CdMgO₈Zn₆ in #8; PBE+D3(BJ); formation energy -1.56 eV per atom
In3GaAs2Sb2 in Fmm2; DFT (r2SCAN); formation energy -0.29 eV per atom
HfSc2N3 in Immm; PET-OMAD-S (machine-learned potential); formation energy -2.13 eV per atom
YGaSc2Al2N6 in C2; MACE-MPA-0 (machine-learned potential); formation energy -1.24 eV per atom
MoSeTe in #6, sheet, 1 monolayer; PBE+D3(BJ); formation energy -0.25 eV per atom
BaO₉Sr₂Ti₃ in #156; DFT (PBEsol); formation energy -3.24 eV per atom
CdSSe₂TeZn₃ in #35; DFT (PBE); formation energy -0.61 eV per atom
Mo₂Te₈TiV in #6, sheet, 1 monolayer; PBE+D3(BJ); formation energy -0.26 eV per atom
emplectite (BiCuS₂); PET-OMat-S (machine-learned potential); formation energy -0.29 eV per atom; vs experiment: formation enthalpy -138.2 kJ/mol (298 K, EMF)
Mg3ZnGe4Te12 in Pm; PET-OMAD-S (machine-learned potential); formation energy -0.22 eV per atom
monoclinic Cu₂S₃Sn; DFT (PBE) (remark: doubtful: it includes the strain energy of another functional's geometry); formation energy -0.28 eV per atom; vs experiment: formation enthalpy -263.8 kJ/mol (powder, measured enthalpy of 2CuS + SnS reaction)
Sn3GeSe8 in P2/m; revPBE+D3(BJ) (remark: doubtful: it includes the strain energy of another functional's geometry); formation energy -0.33 eV per atom
In3Al5As8 in Amm2; DFT (PBEsol) (remark: doubtful: it includes the strain energy of another functional's geometry); formation energy -0.33 eV per atom
AgAlSSe in #9; DFT (PBE); formation energy -0.69 eV per atom
AlGa₄In₃P₈ in #6; DFT (r2SCAN) (remark: doubtful: it includes the strain energy of another functional's geometry); formation energy -0.47 eV per atom
ordered Sn₀.₅Ge₁.₅Pb in #119; DFT (LDA) (remark: doubtful: it includes the strain energy of another functional's geometry); formation energy 0.22 eV per atom